r²SCAN+SOC run on RhPtAl2 (Cmmm) finished: volume = 13.8 Å³ per atom
r2SCAN run on TiSnO4 (I-4m2) finished: calculated band gap = 2.78 eV
PBEsol run on nickel metasilicate (R-3, rhombohedral) finished: lowest optical phonon at the zone centre (negative if imaginary) = 200.7 cm⁻¹
PBEsol run on AgCuO2 (C2/m, monoclinic) finished: density = 7.108 g/cm³, mean distance to the nearest neighbour = 1.921 Å, lattice constant a = 6.235 Å, lattice constant b = 2.791 Å, lattice constant c = 5.809 Å, β of the conventional cell = 109.9 °; vs observed: a = 6.076, b = 2.809, c = 5.873 Å (neutron powder diffraction, on the paper's own axes)
HSE06 run on YRhAuIn (Pmmm) finished: lowest optical phonon at the zone centre (negative if imaginary) = 43.69 cm⁻¹
PBEsol run on Li2HgPbO4 (I-42m) finished: shear modulus (Hill average) = 16.75 GPa, Young's modulus (Hill average) = 45.50 GPa, elastic constant C11 = 130.5 GPa, elastic constant C12 = 71.50 GPa, elastic constant C13 = 59.59 GPa
PET-OMat-S (machine-learned potential) run on Na2AlGaS4 (I-4, tetragonal) finished: elastic constant C44 = 23.60 GPa, Poisson's ratio (Hill average) = 0.335, longitudinal speed of sound in a polycrystal = 4.728 km/s, transverse speed of sound in a polycrystal = 2.353 km/s, elastic Debye temperature = 274.8 K
r2SCAN run on Lu2ScZrP4 (P2/m) finished: volume = 19.7 Å³ per atom